Calculated properties

At the DFT (PBE) level, the orthorhombic Al2BN3 (100) surface (Cmc2_1) (t_film = 4.5 Å) shows an E_vac − E_CBM of 2.8 eV.

Measurements on Mg0.5Zn0.5O (alloy, P63mc) find a band gap of 4.5 eV (film). According to PBEsol+U, trigonal ordered Mg0.5Zn0.5O (P3m1) has a calculated largest energy gap near the Fermi level of 2.208 eV and a calculated gap between the highest occupied and lowest unoccupied levels of 2.208 eV.

According to PW91, monoclinic TaTiW2 (P2/m) has a near-Fermi-level density of states (DOS, window half-width ≈ 0.4 eV) of 1.043 states/eV per atom.

At the PW91 level, the orthorhombic Hf2CN (010) surface (Pmmn) (t_film = 9.1 Å) (remark: doubtful: it includes the strain energy of another functional's geometry) shows a specific surface energy of 1.5 J m⁻².

At the revPBE+D3(BJ) level, Bi2Sb2Se3Te2S (Pm) (remark: doubtful: it includes the strain energy of another functional's geometry) shows an excess enthalpy over a mechanical mixture of Pm Bi2Sb2Se3Te3 and Pm Bi2Sb2Se3S3 of -16.39 meV atom⁻¹.

According to DFT (PBEsol), the (010) surface of WMo (Imma) (6.7 Å film) has a specific surface energy of 3.4 J m⁻².

As measured, Ag3AsO4 (P-43n) has a = 6.12 Å (cubic (H2_1)). According to DFT (PBE), cubic Ag3AsO4 (P-43n) has a lattice parameter a of 6.232 Å.

According to DFT (PBEsol), YSc2InN4 (I-4m2) has a V/N of 12 Å3/atom.

At the PET-OMAD-S (machine-learned potential) level, AlBN2 (R3m) shows an enthalpy of formation of -1.1 eV per atom.

According to DFT (PBE), an arsenic substitutional on selenium in trigonal Mg2SnZn3S3Se3 (P31m) (site fraction 1/9) has a lattice parameter a of 7.000 Å, a cell length c of 6.994 Å, a ⟨d⟩ from the doped site to its 4 NNs of 2.529 Å and a ΔV_atom/V_atom of -0.560 %.

As measured, bulk Al2O3 (θ, C2/m) has a band gap of 7.4 eV. At the HSE06 hybrid DFT level, the theta-Al2O3 (100) surface (t_film = 17.4 Å) shows a calculated band-gap energy of 5.9 eV.

At the MS2 level, the (001) surface of pyrite-type SiP2 (Pa-3) (11.4 Å film) (remark: doubtful: it includes the strain energy of another functional's geometry) shows a specific surface energy of 0.7 J m⁻².

At the BLYP level, a phosphorus substitutional on carbon in rhombohedral TiTaC2 (R-3m) (site fraction 1/14) shows a near-Fermi-level density of states (DOS, window half-width ≈ 0.4 eV) of 0.314 states/eV per atom.

According to HSE06@PBE, a (10-10) film of GaAs (about 10 Å thick) has an E_vac − E_VBM of 5.3 eV.

According to PBE+D3(BJ), a 2D sheet of 2H-WSSe (number of layers: 1) (remark: doubtful) has an E_vac − E_CBM of 3.2 eV.

At the HSE06 hybrid DFT level, neutral antisite cesium on the thallium sublattice in tetragonal CsTlClI (P4mm) (periodic cell with 32 atoms) shows a calculated largest energy gap near the Fermi level of 3.430 eV and a calculated gap between the highest occupied and lowest unoccupied levels of 3.430 eV.

According to r2SCAN meta-GGA, a neutral As vacancy in In2Al2P3As (P1) (under +0.5% of biaxial strain in the (001) plane (on the ordered crystal's own axes), 32-atom cell) has a calculated largest energy gap near the Fermi level of 1.077 eV.

At the r2SCAN meta-GGA level, an antimony substitutional on germanium in a sheet of GeTe (25% Sb-doped) shows an E_vac − EF of 3.7 eV.

According to HSEsol, the A-type Y2O3 (0001) surface (t_film = 17.4 Å) has an E_vac − E_VBM of 7.4 eV.

According to DFT-LDA, the (10-11) surface of rhombohedral Sb (R-3m) (7.2 Å film) has a specific surface energy of 0.4 J m⁻².

According to DFT (PBE), an antimony substitutional on tungsten in hexagonal ordered W0.5Mo0.5Se2 (P-6m2) (1-in-4 doping, with +2.4% equibiaxial strain parallel to (0001)) (remark: doubtful: it includes the strain energy of another functional's geometry) has a substitution energy of 4.7 eV.

According to optB88-vdW, the FeSi-type RhSn (001) surface (t_film = 5.1 Å) has an E_vac − EF of 4.6 eV.

At the LAK level, RbHg4As3 (P4/mmm) (remark: doubtful: it includes the strain energy of another functional's geometry) shows an enthalpy of formation of 0.2 eV per atom.

At the SevenNet-0 (machine-learned potential) level, Fe2CoPd (P4/mmm) shows a B0 of 141 GPa.

Experiment gives GaAl2N3 (alloy, P63mc) a band gap of 4.87 eV (film, optical transmittance and reflectance). According to r2SCAN meta-GGA, the neutral nitrogen vacancy (site 3 of 6) in monoclinic GaAl2N3 (Cm) (periodic cell with 36 atoms) has a calculated largest energy gap near the Fermi level of 2.170 eV and a calculated gap between the highest occupied and lowest unoccupied levels of 0.303 eV.

At the HSE06+D3(BJ) level, monoclinic Cd4ZnHgTe6 (Pm) (remark: doubtful: it includes the strain energy of another functional's geometry) shows an excess enthalpy over a mechanical mixture of Pm Cd2HgTe3 and Pm Cd2ZnTe3 of 1.707 meV atom⁻¹.

At the rev-vdW-DF2 level, a sheet of CuSnO2 (P4mm) (2 layers) (remark: doubtful) shows an E_vac − EF of 5.3 eV.

At the PET-OMat-S+D3(BJ) (machine-learned potential) level, a nitrogen substitutional on sulfur in orthorhombic ordered Cd0.5Zn0.5S0.5Se0.5 (Pmm2) (site fraction 1/8) shows a substitution energy of 2.8 eV.

According to DFT (PBE), the neutral cadmium vacancy in orthorhombic CdInGaO4 (Imma) (periodic cell with 28 atoms) has a calculated largest energy gap near the Fermi level of 0.745 eV and a calculated gap between the highest occupied and lowest unoccupied levels of 0.000 eV.

According to DFT (PBEsol), Te substituting for I in AgI (I4/mmm) (under -0.8% of biaxial strain in the (001) plane, 1 in 16) has a lattice parameter a of 4.198 Å, a cell length c of 5.999 Å, a ⟨d⟩ from the doped site to its 6 NNs of 2.856 Å and a ΔV_atom/V_atom of -0.483 %.

According to PW91, the tetragonal In3As2Sb (100) surface (I-4m2) (t_film = 4.4 Å) has a calculated minimum direct band gap of 1.197 eV.

At the DFT (PBEsol) level, an indium substitutional on mercury in trigonal CdHgZnTe3 (P3m1) (ε_biaxial = -2.4%, strain plane (0001) in the ordered-cell basis, doping level 1/4) shows a lattice parameter a of 4.386 Å, a cell length c of 11.37 Å, a ⟨d⟩ from the doped site to its 4 NNs of 2.823 Å and a ΔV_atom/V_atom of 1.217 %.